- LiLa2FeO6 (space group R-3): PBEsol (remark: not the ground state) formation enthalpy -2.61 eV/atom
- Ba2Ga2Al2Se7S (space group Cm): rev-vdW-DF2 atomic volume 29.1 Å3/atom
- In3Ga2AlP6 (space group C222): r2SCAN electron effective mass 0.14 m0
- Lu3AsS2 (space group P-3m1): rev-vdW-DF2 average DOS within approximately ±0.2 eV of the Fermi level 0.344 states/eV per atom
- elpasolite Rb2NaInF6: HSE06 atomic volume 16.7 Å3/atom
- TlHBr (space group Immm): AM05 directionally averaged hole effective mass (harmonic mean) 0.541 m0
- TiF (space group R-3m), at 1.5 GPa: LDA average DOS within approximately ±0.2 eV of the Fermi level 0.333 states/eV per atom, Fermi velocity averaged over the Fermi surface 1.671 10⁵ m/s
- H2P2ZrO6 (space group P-3m1): LDA formation enthalpy -2.39 eV/atom
- AgInS2O8 (space group C2/m): SevenNet-0 (machine-learned potential) atomic volume 14.5 Å3/atom
- RbKZn2P2 (space group P-3m1): PET-OMat-S (machine-learned potential) C44 14.16 GPa, Poisson's ratio (Voigt–Reuss–Hill average) 0.225, polycrystalline longitudinal sound velocity 4.497 km/s, aggregate shear-wave velocity VS 2.679 km/s, θD^el 298.0 K
- Cd2Zn2S3Se (space group Pm): r2SCAN mean Cd-site bond distance (CN = 4) 2.546 Å
- CsKHgSe2 (space group I-4m2): LAK formation enthalpy -0.78 eV/atom
- PbSiN2 (space group I-42d), fixed CaSiN2 cell: PBEsol computed band gap Eg 0.33 eV
- Cd3ZnS3Te (space group Pm): MN15-L electron effective mass 0.16 m0
- CaCu2Sn2 (space group C2/m), -1.5% uniaxial deformation along [001]: HSE06 lowest optical phonon frequency at Γ (imaginary shown as negative) 95.86 cm⁻¹
- Sr2LaAgF8 (space group I4/mmm): PET-MAD-S 1.6 (machine-learned potential) C44 29.13 GPa, Poisson's ratio (Voigt–Reuss–Hill average) 0.322, polycrystalline longitudinal sound velocity 4.726 km/s, aggregate shear-wave velocity VS 2.422 km/s, θD^el 320.6 K
- cuprite (Cu2O): PBEsol atomic volume 12.6 Å3/atom; vs measured: volume = 12.97 Å³/atom (diffraction)
- Mg2In3GaO8 (space group R-3m), -3.6% equibiaxial strain in (11-20): MACE-MPA-0 (machine-learned potential) elastic strain energy 25.06 meV per atom, average in-plane stress (tensile positive) -8.998 GPa
- LaAuO2 (space group R-3m): WC atomic volume 19.1 Å3/atom
- In3AlP3Bi (space group Cm): GAM G_Hill 26.55 GPa, VRH-averaged elastic modulus E 67.13 GPa, Poisson's ratio (Voigt–Reuss–Hill average) 0.264, polycrystalline longitudinal sound velocity 4.084 km/s, aggregate shear-wave velocity VS 2.312 km/s, θD^el 251.7 K
- TiW2NbC4 (space group Pmm2): PBEsol lowest optical phonon frequency at Γ (imaginary shown as negative) 74.14 cm⁻¹
- monoclinic WP2: PET-MAD-S 1.6 (machine-learned potential) atomic volume 14.7 Å3/atom; vs measured: volume = 14.60 Å³/atom (diffraction)
- HfNiGa (space group I4mm): optPBE-vdW formation enthalpy -0.40 eV/atom
- MoCuAl4 (space group P4/mmm): HSE06 average DOS within approximately ±0.2 eV of the Fermi level 0.359 states/eV per atom
- SrCdSi (space group I-4m2), on the lattice of SrAgSi: PBEsol average DOS within approximately ±0.2 eV of the Fermi level 0.511 states/eV per atom, ħω_p (directional average) 3.169 eV, intraband plasma frequency ωp (E ∥ ab) 3.472 eV, intraband plasma frequency ωp (E ∥ c) 2.454 eV, ρ × λ (directional average) 22.41 10⁻¹⁶ Ω m², resistivity–mean free path product in the basal plane 18.28 10⁻¹⁶ Ω m²
- Rb4AgH5 (space group R-3m): r2SCAN electron effective mass 0.52 m0
- HfZrS3Se (space group Cm): HSE06+D3(BJ) (remark: doubtful) electron effective mass 0.57 m0
- Ti5Pd (space group Cmmm), +2% uniaxial strain along [100]: MACE-MPA-0 (machine-learned potential) atomic volume 16.6 Å3/atom
- Y2Ni2Si (space group Immm), fixed Sc2Ni2Si cell: HSE06 average DOS within approximately ±0.2 eV of the Fermi level 0.354 states/eV per atom
- BeZn2STe2 (space group P63mc), under biaxial strain of +3% in the (11-20) plane, other dimensions fixed: PET-OMAD-S (machine-learned potential) (remark: without LO-TO splitting) highest optical phonon frequency at Γ 532 cm⁻¹
- Ti2Li (space group I4/mmm): OFR2 average DOS within approximately ±0.2 eV of the Fermi level 0.747 states/eV per atom, Fermi velocity averaged over the Fermi surface 3.052 10⁵ m/s
- InGaSTe (space group P-3m1), -0.5% biaxial strain in the (0001) plane: HSE06+D3(BJ) computed Eg (direct) 0.459 eV, elastic strain energy 0.382 meV per atom, average in-plane stress (tensile positive) -0.465 GPa